{"formula": "ordered W0.5Mo0.5P1.5Sb0.5", "sg": "No. 8", "case": "same cell size and shape as WMoP3As", "xc": "BLYP", "density of states within about 0.2 eV of the Fermi level [states/eV per atom]": 0.197}
{"formula": "Cr2AgK3O8", "sg": "No. 164", "xc": "DFT-HSE06", "calculated band gap [eV]": 3.44}
{"formula": "GeSi3C3Sn", "sg": "No. 156", "case": "biaxial ε_∥ = -1.2%, (11-20) plane", "xc": "DFT-PBE", "lattice constant a [Å]": 3.355, "lattice constant c [Å]": 11.44, "density [g/cm³]": 4.597, "mean distance to the nearest neighbour [Å]": 1.987, "shortest distance from Sn to its first shell of neighbours [Å]": 2.112, "longest distance from Sn to its first shell of neighbours [Å]": 2.221}
{"formula": "WZrO5", "sg": "No. 31", "xc": "DFT (LDA)", "volume [Å³/atom]": 14.1}
{"formula": "PbSiS4", "sg": "No. 115", "case": "same cell size and shape as GeSiS4", "xc": "GW (G0W0@PBE)", "calculated band gap [eV]": 0.91}
{"formula": "AlIn2P3", "sg": "No. 119", "xc": "DFT-PBE", "mean electron mass [m_e]": 0.10}
{"formula": "ordered Zr0.5Hf0.25Ti0.25O2", "sg": "No. 71", "case": "biaxial ε_∥ = -1.6%, (001) plane", "xc": "DFT-PBEsol", "hole mass (harmonic mean over directions) [m_e]": 2.016, "energy relative to the unstrained cell [meV/atom]": 12.50, "mean in-plane stress, positive in tension [GPa]": -10.35}
{"formula": "AlFeLa2O6", "sg": "No. 148", "case": "biaxial ε_∥ = +1%, (0001) plane", "xc": "DFT-PBEsol", "largest spin moment on one atom [μB]": 0.882}
{"formula": "Zr4CuLiSb6", "sg": "No. 121", "xc": "DFT-r2SCAN", "density of states within about 0.4 eV of the Fermi level [states/eV per atom]": 0.492}
{"formula": "Cd3BN3", "sg": "No. 123", "xc": "DFT-PBEsol", "remark": "doubtful", "energy of formation [eV/atom]": 0.17}
{"formula": "Co3InSnS2", "sg": "R-3m", "case": "+2.25% shear strain between [11-20] and [0001]", "xc": "DFT-HSE06", "remark": "doubtful: the step to a band edge, which was taken from another method's bands, may not hold here", "calculated band gap [eV]": 0.83}
{"formula": "ordered Ca0.5Sr0.5SnO3", "sg": "No. 123", "xc": "AM05", "calculated band gap [eV]": 1.01}
{"formula": "ordered Sn0.5Si0.5O2", "sg": "No. 65", "case": "biaxial ε_∥ = -0.5%, (001) plane", "xc": "rigid-ion Morse (force field)", "volume [Å³/atom]": 10.0}
{"formula": "Lu2Si2O7", "sg": "No. 12", "case": "-1.2% [100] uniaxial strain", "xc": "PET-OMat-S (machine-learned potential)", "volume [Å³/atom]": 12.6, "experimental value": "unstrained Lu2Si2O7 (C2/m): volume 12.51 Å³/atom (293 K, diffraction)"}
{"formula": "C40 VGe2", "sg": "P6422", "xc": "DFT-PBE", "energy of formation [eV/atom]": -0.18}
{"formula": "ordered Ba0.5Sr0.5ZrO3", "sg": "No. 38", "xc": "DFT-PBEsol", "lowest optical phonon at the zone centre (negative if imaginary) [cm⁻¹]": -29.96}
{"formula": "Sn2CuAu", "sg": "No. 146", "xc": "DFT-r2SCAN", "volume [Å³/atom]": 20.9}
{"formula": "H2CdGeO4", "sg": "No. 6", "case": "-3% (001) biaxial strain, out-of-plane dimension fixed", "xc": "DFT-PBEsol", "calculated smallest direct gap [eV]": 1.832}
{"formula": "Au2Mg", "sg": "No. 227", "xc": "DFT-PBEsol", "density [g/cm³]": 12.28, "mean distance to the nearest neighbour [Å]": 2.870, "lattice constant a [Å]": 7.676, "mean distance from the Au site to its 6 nearest neighbours [Å]": 2.714}
{"formula": "ordered Sr0.5Ca0.5TiO3", "sg": "No. 63", "xc": "RPBE", "calculated band gap [eV]": 2.12}
{"formula": "ordered Sc0.75In0.25N", "sg": "No. 12", "xc": "DFT-PBEsol", "volume [Å³/atom]": 11.5}
{"formula": "Mg4As2Se", "sg": "No. 187", "xc": "revTPSS", "remark": "doubtful: it includes the strain energy of another functional's geometry", "energy of formation [eV/atom]": -0.65}
{"formula": "AgCo", "sg": "No. 187", "case": "-3.6% [1-100] uniaxial strain", "xc": "EAM (force field)", "energy relative to the unstrained cell [meV/atom]": 8.247, "uniaxial stress, positive in tension [GPa]": -4.984}
{"formula": "TiHI", "sg": "No. 194", "xc": "DFT-PBE", "remark": "doubtful", "volume [Å³/atom]": 24.8}